compound  space group  case  experiment  functional  remark  result
Mg$_6$Cu$_2$Pd  P-3m1  -  -  LDA  doubtful: it includes the strain energy of another functional's geometry  formation energy -0.16 eV/atom
Au$_3$Ag$_3$Sn$_2$  P-6m2  -  -  SevenNet-l3i5 (machine-learned potential)  -  shear modulus (Hill average) 6.64 GPa; Young's modulus (Hill average) 19.43 GPa; elastic constant C11 85.47 GPa; elastic constant C12 79.96 GPa; elastic constant C13 83.87 GPa; elastic constant C33 125.2 GPa
Na$_2$LiSb  F-43m  -  -  PBEsol  -  mean electron effective mass 0.27 m_e
SnGeSi$_4$  I-4m2  -  -  HLE16  -  mean electron effective mass 0.34 m_e
rock-salt CaO  -  biaxially strained by -1.6% in the (111) plane  unstrained CaO (Fm-3m): highest zone-centre phonon = 311 cm⁻¹  LDA  without LO-TO splitting  highest zone-center phonon frequency 311 cm-1
cubic ZrO$_2$  Fm-3m  -  -  PBEsol  -  energy relative to the Pnma structure -20.49 meV/atom
AlB$_4$N$_5$  I-4m2  at 2.5 GPa  -  r2SCAN  -  change in volume -0.726 %
TaIrAl  P-62m  -  -  vdW-DF-cx  -  density of states within about 0.2 eV of the Fermi level 0.392 states/eV per atom
Na$_2$Se$_5$  C2/m  -  -  HSE06  -  volume 25.4 Å³/atom
NaLa$_2$NbO$_6$  R3  -  -  DD-PBE0  -  computed band gap 5.88 eV
InAl$_4$N$_3$As$_2$  I-4m2  -  -  HSE06  -  volume 15.1 Å³/atom
In$_4$AlPAs$_4$  Imm2  uniaxial strain ε = +2% along [100]  -  r2SCAN  -  energy relative to the unstrained cell 2.829 meV/atom; uniaxial stress, positive in tension 1.684 GPa
ScGa$_2$AlN$_4$  Cmmm  biaxially strained by +1% in the (010) plane  -  r2SCAN  -  longest distance from Ga to its first shell of neighbours 2.158 Å; strain normal to the (010) plane -0.848 %
rock-salt PbTe  -  uniaxial strain ε = +3.6% along [111]  unstrained PbTe (Fm-3m): volume = 33.73 Å³/atom (diffraction)  SevenNet-0 (machine-learned potential)  -  volume 35.8 Å³/atom
MnFe2ZnN  P4/mmm  +2% biaxial strain in the (110) plane, other dimensions held  -  r2SCAN+rVV10  -  density of states within about 0.2 eV of the Fermi level 0.451 states/eV per atom; spin polarisation near the Fermi level -67.03 %; largest spin moment on one atom 3.289 μB; energy relative to the unstrained cell 10.80 meV/atom; mean in-plane stress, positive in tension 7.227 GPa
Al5Sb3Se3  Pmm2  on the lattice of Al5As3Se3  -  r2SCAN  -  computed band gap 0.52 eV
CoPdAs  F-43m  -  -  PET-OMat-S (machine-learned potential)  -  lowest optical phonon at the zone centre (negative if imaginary) 183.8 cm⁻¹
Cs$_3$ZnF$_6$  P-1  -  -  r2SCAN  -  volume 20.6 Å³/atom
NiC$_2$N$_2$SeS  Cm  +3% [010] uniaxial strain, lateral dimensions fixed  -  PBEsol+DMFT  -  computed band gap 2.35 eV
CuSiO$_3$  Pmma  -  CuSiO3 (R-3): volume = 15.50 Å³/atom (diffraction)  r2SCAN+D3(BJ)  not the ground state  volume 11.2 Å³/atom
TiMo3S2Se6  P3m1  -  -  sX-LDA  -  computed band gap 0.00 eV
SrPd$_2$Ga  R-3m  -  -  MACE-MPA-0 (machine-learned potential)  -  shear modulus (Hill average) 22.30 GPa; Young's modulus (Hill average) 58.26 GPa; elastic constant C11 104.2 GPa; elastic constant C12 47.80 GPa; elastic constant C13 26.09 GPa; elastic constant C33 63.96 GPa
AuPdCuSn  I-4m2  -  -  rev-vdW-DF2  doubtful: it relaxed to a cell whose proportions differ from the given one's by over 8%  computed band gap 0.00 eV
Y$_3$PSe$_2$  P-3m1  -  -  PBEsol  -  resistivity times mean free path, ρλ (in the basal plane) 14.15 10⁻¹⁶ Ω m²; resistivity times mean free path, ρλ (along c) 13.86 10⁻¹⁶ Ω m²; Poisson's ratio (Hill average) 0.261; longitudinal speed of sound in a polycrystal 5.264 km/s; transverse speed of sound in a polycrystal 2.995 km/s; elastic Debye temperature 350.0 K